LDA predicts that the (130) surface of SrMg5Ge2 (Immm) has an electron work function of 3.68 eV.
the RPA on parting layers (on PBEsol's orbitals, with r²SCAN+rVV10's spacing and relaxation) predicts that AgAlP2Se6 (No. 5) has a RPA exfoliation energy of 15.0 meV/Å^2.
r2SCAN gives CaAl2Si2-type BaMg2As2 a K0 of 49 GPa.
r2SCAN gives the Y3CBi(110) surface (No. 65) a specific surface energy of 0.78 J/m2.
r2SCAN predicts that the CaRhAu(110) surface (No. 74) has a specific surface energy of 1.19 J/m2.
RPBE predicts that Pt5Se8 (No. 216) has a RPBE ΔE_ads(*H) of -0.226 eV.
r2SCAN predicts that CoZn3 (No. 139) has a maximum local magnetic moment of 1.28 μ_B, a saturation magnetisation μ_0M_s of 0.24 T, a spin polarization ratio at the Fermi energy (absolute value) of 53 % and an energy by which FM order is favored over the best competing order of 10 meV per magnetic atom.
r²SCAN+rVV10 gives HoCuTeS (No. 156) an average volume per atom of 23.8 Å³ per atom.
HSE06 gives VB2O4 (No. 15) an average volume per atom of 8.0 Å³ per atom.
r2SCAN gives Ba3InN (No. 221) a modulus of elasticity in shear of 13 GPa and a tensile modulus of 34 GPa.
a hydrogen-like model (on r²SCAN+rVV10's band mass) gives Al at an interstitial site in Cu2CdGeTe2Se2 (No. 5) (remark: a hydrogen-like estimate) a donor level below the CBM of 0.01 eV and a deepest defect energy level (above the VBM or below the CBM, whichever is closer) of 0.01 eV.
G₀W₀@r²SCAN predicts that Ga2MoO6 (No. 136) has a computed G0W0 band gap of 2.04 eV.
RPA, on RPBE's structures gives the Ni2BiS(001) surface (No. 51) a CO adsorption energy (RPA) of -0.06 eV.
RPBE predicts that the PdAuSn2(02-21) surface (No. 164) (remark: perhaps lowered by a distortion) has a specific surface energy of 0.57 J/m2.
r²SCAN+rVV10 predicts that the (010) surface of RuIn3Al8Sb12 (P1) (remark: perhaps lowered by a distortion) has a specific surface energy of 0.74 J/m2.
r2SCAN predicts that the BiScO4(311) surface (No. 65) has a specific surface energy of 0.85 J/m2.
HSE06+D3 gives Ba2TaN3 (No. 15) a ΔHf of -1.25 eV per atom.
HSE06 gives a neutral O vacancy in Ag2PbP2O7 (P-1) (O-rich) a defect formation energy of 3.51 eV.
r²SCAN+rVV10 predicts that KInTe2 (No. 140) has an average volume per atom of 34.0 Å³ per atom. In the lab, KInTe2 (I4/mcm) shows a volume of 33.78 Å³/atom (296 K, diffraction).
r²SCAN, against HSE06's band edges predicts that a Ge atom occupying a P lattice site in LaP7 (No. 14) has a donor level below the CBM of 1.12 eV, an acceptor CTL w.r.t. VBM of 0.43 eV, a deepest defect energy level (above the VBM or below the CBM, whichever is closer) of 0.43 eV, a defect PL peak position of 0.84 eV and a classical barrier for nonradiative carrier capture of 1.02 eV.
r2SCAN gives Ta3NbC4 (No. 221) a K0 of 334 GPa.
r²SCAN+rVV10 predicts that the LaZnSbO(102) surface (No. 129) has a specific surface energy of 0.71 J/m2.
r2SCAN gives the rock-salt rubidium bromide(100) surface (No. 225) an ionization potential of 6.13 eV.
r²SCAN+rVV10 predicts that Li15Mg4Ge (P4/mmm) has a volumetric mass density of 1.19 g/cm^3, an energy relative to competing phases of 24 meV atom⁻¹, a cohesive energy Ec of 1.86 eV per atom and a DOS at the Fermi level of 0.32 per eV per atom.
r²SCAN+rVV10 gives CaMn(CO3)2 (R-3) a ΔHf of -2.13 eV per atom.
HSE06 gives Ca3SnSe4 (No. 123) a computed band-gap energy of 0.70 eV.
HSE06 predicts that LiCuIn2S4 (No. 82) has a computed band-gap energy of 2.00 eV.
the study of doping limits (r²SCAN, against HSE06's band edges) gives stannite Cu2ZnSiTe4 (I-42m) an n-type dopability limit below the conduction-band minimum (CBM) of 0.67 eV, a p-type doping limit relative to the valence band maximum of -0.11 eV and a lower of the n-type and p-type doping limits of -0.11 eV.
r²SCAN+rVV10 gives GdYPt (No. 62) an average volume per atom of 25.0 Å³ per atom.
r2SCAN gives the Tb5Ni2Bi(001) surface (No. 140) (without spin polarization) a specific surface energy of 0.79 J/m2.
r2SCAN gives Bi2SbSe3 (No. 164) a ΔHf of -0.36 eV per atom.
r2SCAN gives LiGdCu4 (No. 216) a modulus of elasticity in shear of 31 GPa and a tensile modulus of 84 GPa.